First-principles data

G-phase Al$_{16}$Co$_7$Hf$_6$ by r2SCAN -> states at Fermi level with spin-orbit coupling 0.57 per eV per atom, cohesive energy with spin-orbit coupling 4.88 eV/atom
C$_6$H$_8$O$_4$Zn (P2/c) by r2SCAN+rVV10 shifted to the HSE06 gap -> refractive index at long wavelengths 1.60, electronic permittivity 2.55, refractive index at 589 nm 1.61, birefringence at long wavelengths 0.081, birefringence at 589 nm 0.085, Abbe number 64
AsBaCaF (P4/nmm) by r2SCAN+rVV10 -> mean electron effective mass 0.96 electron masses
CH3N2ORb (Pbca) by r2SCAN with spin–orbit coupling -> valence spin splitting 0.00 meV, valence spin splitting coefficient α 0.00 eV Å, conduction spin splitting 0.00 meV, conduction spin splitting coefficient α 0.00 eV Å
SnGe(PO4)2 (C2/m) by r2SCAN -> volume 12.2 Å³ per atom
Pd$_5$In$_2$Al intermetallic (Pbam) by r2SCAN -> states at the Fermi level 0.35 per eV per atom
Sr$_2$CrO$_4$ (strontium chromium oxide) (P2$_1$/m) by r2SCAN+U -> volume 15.2 Å³ per atom [expt.: Sr2CrO4 (Pna21): volume 14.80 Å³/atom (diffraction)]
La$_4$PdS$_7$ (lanthanum palladium sulfide) (C2/m) by r2SCAN -> interband onset 0.45 eV, sunlight absorbed by an opaque piece 75 %, daylight through a 10 nm film 73 %, width of hyperbolic range 0.00 eV, mean interband ε2 from 800 to 2500 nm 2.4